Crystal & Symmetry & Case & Method & Calculated band gap [eV] & experiment \\
\hline
Sn$_4$Se$_5$ & I4/m, tetragonal & +1.5% shear strain between [100] and [001] & HSE06 hybrid DFT & 0.00 & - \\
Ru3ZnSi2 & P4/mmm & at 9 GPa & MS-PBEl & 0.00 & - \\
SrMoS4 & I41/amd & +1.5% biaxial strain in the (001) plane & vdW-DF-cx & 1.07 & - \\
Ge2SnSiO8 & Pmmm & - & HSE06 hybrid DFT & 3.56 & - \\
Bi$_2$Se$_3$ & P31c, trigonal & -1% biaxial strain in the (10-10) plane & revM06 & 2.46 & unstrained Bi2Se3 (quintuple-layer structure, R-3m): band gap 0.3 eV (ARPES) \\
Rb$_2$AuRhF$_6$ & Fm$\bar{3}$m, cubic & on the lattice of Rb2AgRhF6 & BLYP & 0.69 & - \\
Cd$_4$HgTe$_2$Se$_3$ & Cm, monoclinic & - & HSE06 hybrid DFT & 0.60 & - \\
Lu2Bi4O9 & C2 & on the lattice of La2Bi4O9 & revTPSS & 1.64 & - \\
YNaO$_2$ & P6$_3$/mmc, hexagonal & on the lattice of YAgO2 & PBE0 & 4.17 & - \\
Sr$_4$Cd$_5$La & P4/mmm, tetragonal & - & HSE06 hybrid DFT & 0.00 & - \\
V6NiSn & Pm-3 & - & DFT (PBEsol) & 0.00 & - \\
C11H8BrN3O & P-1 & at 1 GPa & r2SCAN+rVV10 & 2.34 & - \\
VSb3Se8 & R-3m & - & HSE06+D3(BJ) & 0.00 & - \\
PoSe$_2$ & R$\bar{3}$m, rhombohedral & - & M06-2X & 3.02 & - \\
SnMoS4 & - & sheet, +1.6% biaxial strain in its plane & r2SCAN meta-GGA & 0.21 & - \\
Cs$_2$InF$_5$ & P4/mmm, tetragonal & - & HSE06 hybrid DFT & 7.03 & - \\